When ScNaK2F6 (Fm-3m) is measured, the volume is 15.20 Å³/atom (diffraction). elpasolite ScNaK2F6 was studied in PBEsol, where its volume equals 15.1 Å³/atom.
In experiments on In0.5Al0.5P (alloy, F-43m), the smallest direct gap is 2.61 eV (film, 6e+17 carriers per cm³, p-type cladding layer in laser structure, photoreflectance). ordered In0.5Al0.5P (P3m1) was studied in PBEsol, where its calculated band gap equals 1.37 eV.
Nb2TaTi (P4mm) was studied in MACE-MPA-0 (machine-learned potential), where its volume equals 18.0 Å³/atom.
luzonite Al0.25Ga0.75As was studied in PBE, where its formation energy equals -0.38 eV/atom.
Within r²SCAN, tetragonal calcium dicarbide (+0.5% uniaxial strain along [110]) is found to have an energy relative to the unstrained cell of 0.104 meV/atom and a uniaxial stress, positive in tension of 0.526 GPa.
PbLu3C (Pm-3m) (on the lattice of Sc3PbC) was studied in LDA, where its density of states within about 0.2 eV of the Fermi level equals 0.321 states/eV per atom.
In experiments on Sr2GaTaO6 (I4/m), the volume is 12.27 Å³/atom (298 K, diffraction). Sr2GaTaO6 (strontium gallium tantalate) (I4/m) was studied in MACE-MPA-0 (machine-learned potential), where its volume equals 12.7 Å³/atom.
Within LDA, full-Heusler SnPd2Lu is found to have a density of states within about 0.2 eV of the Fermi level of 0.433 states/eV per atom and a mean Fermi velocity of 5.665 10⁵ m/s.